Calculated properties

Formula & Symmetry & Case & experiment & Functional & Remark & V/N [A^3/atom] \\
\hline
cubic ZnNiAuHf & F$\bar{4}$3m, no. 216 & - & - & PET-OMat-S (machine-learned potential) & - & 16.0 \\
trigonal Nb$_{2}$SrBa$_{3}$O$_{9}$ & P$\bar{3}$m1, no. 164 & - & Nb2SrBa3O9 (P63/mmc): volume 16.33 Å³/atom (diffraction) & LDA & - & 15.0 \\
tetragonal VNb$_{8}$ & I4/mmm, no. 139 & - & - & HSE06 & - & 17.3 \\
tetragonal Cu$_{2}$HOCl & P4mm, no. 99 & - & - & rVV10 & - & 13.7 \\
tetragonal ZnAgAsO$_{4}$ & I$\bar{4}$, no. 82 & - & - & r2SCAN & - & 14.6 \\
white tin (tin) & - & biaxially strained by -1.2% in the (100) plane & unstrained Sn (I41/amd): volume 27.06 Å³/atom (298 K, diffraction) & GFN1-xTB (tight binding) & doubtful & 22.6 \\
trigonal AlB$_{7}$N$_{8}$ & P3m1, no. 156 & biaxially strained by +1% in the (0001) plane & - & PET-OMat-S (machine-learned potential) & - & 6.6 \\
monoclinic InHg$_{2}$AgSe$_{3}$S & Cm, no. 8 & - & - & r2SCAN+rVV10 & - & 27.3 \\
Y3AgAl3Si2 & P-62m & - & - & MS-PBEl & - & 20.0 \\
trigonal In$_{4}$N$_{2}$PSb & P3m1, no. 156 & biaxially strained by -1% in the (0001) plane & - & r2SCAN+D3(BJ)-ATM & - & 21.6 \\
tetragonal In$_{5}$CuY & P4/mmm, no. 123 & - & - & PBEsol & - & 22.5 \\
hexagonal ordered Cd$_{0.5}$Mg$_{0.5}$O & P6$_{3}$/mmc, no. 194 & - & - & MACE-MPA-0 (machine-learned potential) & - & 16.2 \\
tetragonal zinc gallium selenide & P$\bar{4}$2m, no. 111 & - & - & AM05 & - & 23.8 \\
LaCd2HgSi & I4mm & - & - & r2SCAN & - & 23.4 \\
hexagonal AlCuNiZr & P$\bar{6}$m2, no. 187 & - & - & EAM (force field) & - & 15.5 \\
LaYSeS & R3m & - & - & PET-MAD-S 1.6 (machine-learned potential) & - & 24.8 \\